Computed values

Sr2AlGaGe2 (Pmm2, #25) / r²SCAN (remark: doubtful: the k-mesh, or the interpolation on it, may be too coarse) / mean nearest-neighbour (NN) distance of aluminum for a coordination number of 3 2.474 Å / mean nearest-neighbour (NN) distance of gallium for a coordination number of 3 2.476 Å
TaMo3Se5S3, two-dimensional (2D) nanosheet / GGA-PBEsol / average nearest-neighbor distance ⟨dNN⟩ 2.452 Å / thickness between the outermost atoms 3.430 Å / unit-cell edge length a 6.528 Å / b-axis length 6.530 Å / mean nearest-neighbour (NN) distance of molybdenum for a coordination number of 6 2.478 Å / mean nearest-neighbour (NN) distance of tantalum for a coordination number of 6 2.513 Å
ScS (Immm, #71) / MACE-MPA-0 (machine-learned potential) / atomic volume 18 A^3/atom; vs observed: ScS (Fm-3m): volume = 17.23 Å³/atom (diffraction)
RuNiGaAl (P4mm) / PET-OMat-S (machine-learned potential) / E_f -0.5 eV per atom
Ti4V3MoN4 (Pmm2, #25) / GGA-PBE / D(E) averaged from about 0.4 eV below to about 0.4 eV above EF 0.682 states/eV per atom
4H-Ge(0001) slab, hydrogen-terminated film, 13.4 Å thick / revPBE / ionization potential 4.3 eV
CuPt-ordered InGaAs2, neutral vacancy on the arsenic sublattice (next to 1 Ga and 3 In), 28-atom supercell / r²SCAN / calculated largest spacing between adjacent energy levels near the Fermi level 0.783 eV / calculated gap between the highest occupied and lowest unoccupied levels 0.000 eV; vs observed: Ga0.5In0.5As (alloy): band gap = 0.8 eV (polycrystal, 100 K, direct, n = 5e16 to 2.5e18 cm-3, photoconductivity)
zincblende InSb(110) slab, slab thickness = 11.5 Å / GGA-PBE / conduction band minimum below the vacuum level 3.9 eV; vs observed: electron affinity = 4.59 eV (single crystal, (110) face, photoelectric threshold minus gap)
In9Ga3Se9Te2S (P31m, #157) / MACE-MPA-0+D3(BJ) (machine-learned potential) / Hill shear modulus 14.06 GPa / Young's modulus E in the Hill approximation 35.87 GPa / highest Γ-point phonon frequency of the simulation cell 280.4 1/cm / enthalpy of mixing ΔH_mix from the P3m1 end members In3GaSe3S and In3GaSe3Te -2.275 meV/atom
CoSO (P3m1), sheet, 1 layer / DFT-LDA / D(E) averaged from about 0.2 eV below to about 0.2 eV above EF 1.314 states/eV per atom / maximum local spin moment 0.000 μ_B
MgLaGa (P31m, #157), lithium substituting for magnesium, substitution level 1/9 / GGA-PBE / D(E) averaged from about 0.4 eV below to about 0.4 eV above EF 0.524 states/eV per atom
wurtzite SiGe(11-20) slab, hydrogen-terminated film, 7.9 Å thick / HSE06@PBE / calculated lowest direct bandgap 2.720 eV
WMoSe3Te (P3m1, #156), neutral vacancy on the tellurium sublattice, 24-atom supercell / HSE / calculated largest spacing between adjacent energy levels near the Fermi level 0.747 eV / calculated gap between the highest occupied and lowest unoccupied levels 0.747 eV
BP, (110) film, about 11 Å thick, with As for the outermost P / vdW-DF-C09 / conduction band minimum below the vacuum level 4.9 eV
BN (P-6m2, #187), two-dimensional (2D) nanosheet, 1-layer / rev-vdW-DF2 / orientationally averaged effective hole mass (harmonic average) 0.644 m0
PtPdSi2 (Pmc21, #26) / vdW-DF-cx (remark: doubtful: it includes the strain energy of another functional's geometry) / E_f -0.6 eV per atom
RuIr (C2/m), (100) surface, 17.5 Å film / revPBE / work function Φ 5.2 eV
ilmenite-type MgSnO3(0001) slab (R-3, #148), slab thickness = 14.3 Å / GGA-PBE / ionization potential 6.1 eV
HfMoAs4 (Cm) / PET-MAD-S 1.6 (machine-learned potential) / lowest q = 0 optical phonon frequency ν_opt (minus sign if imaginary) 97.22 1/cm
SnGeSb2Te5(010) slab (Cm, #8), slab thickness = 12.4 Å / HSEsol / calculated band gap Eg 0.8 eV
K2Au3, (100) thin film, ~7 Å thick, outermost Au replaced by Ni / GGA-PBEsol (remark: doubtful) / D(E) averaged from about 0.2 eV below to about 0.2 eV above EF 1.353 states/eV per atom
YGe3 (C2/c, #15), hafnium substituting for yttrium, substitution level 1/8 / r²SCAN / unit-cell edge length a 3.990 Å / b-axis length 20.86 Å / unit-cell edge length c 3.897 Å / ⟨d⟩ from the doped site to its 10 NNs 2.952 Å / relative change in volume per atom -1.950 %
Ta2O5(010) slab (Pmmn, #59), slab thickness = 13.1 Å / GGA-PBE / conduction band minimum below the vacuum level 4.5 eV; vs observed: Ta2O5 (phase not stated): electron affinity = 3.3 eV
CdAlGaSe4 (I-4, #82) / PET-OMAD-S+D3(BJ) (machine-learned potential) / elastic stiffness constant C44 32.17 GPa / highest Γ-point phonon frequency of the simulation cell 369.3 1/cm / enthalpy of mixing ΔH_mix from the I-4 end members CdGa2Se4 and CdAl2Se4 -1.252 meV/atom / Poisson's ratio from the Hill-averaged bulk and shear moduli 0.279 / longitudinal wave velocity of the polycrystalline aggregate 3.669 km s⁻¹ / aggregate shear-wave velocity VS 2.033 km s⁻¹